First-principles data

According to GGA-PBEsol, the (100) surface of BaZnGe3 in I4mm (7.1 Å film) has an electron work function of 3.53 eV.
At the r2SCAN+D3(BJ) level, the (001) surface of BaIrAs2 in Cmcm (4.5 Å film) shows an electron work function of 2.85 eV.
According to HSE06 hybrid DFT, Fe4ZrHf3(110) surface in P4/mmm, tetragonal (11.0 Å film) has an electron work function of 4.33 eV.
At the r2SCAN+rVV10 level, Au6Ca2Sb(10-10) surface in P-3m1, trigonal (16.5 Å film) shows an electron work function of 3.91 eV.
Measurements on Y2C (R-3m) find a work function of 2.9 eV (polycrystal, photoelectron spectroscopy). At the GGA-PBEsol level, the (10-11) surface of Y2C electride in R-3m (12.2 Å film) shows an electron work function of 2.74 eV.
According to GGA-PBEsol, a thin film exposing the (10-10) face of AlZn2Y3Mg3 (about 13 Å thick (on the ordered crystal's own axes), with Gd for the outermost Y) (remark: doubtful: the cells may differ in a second way, such as a distortion that only some of them made, so their differences needn't come from the stated change) has an electron work function of 3.50 eV.
According to GGA-PBEsol, ZrScPSe(11-20) surface in R3m, rhombohedral (3.7 Å film) has an electron work function of 4.01 eV.
At the r2SCAN meta-GGA level, NiCoMn2(100) surface in I-4m2, tetragonal (7.0 Å film) (remark: doubtful) shows an electron work function of 3.99 eV.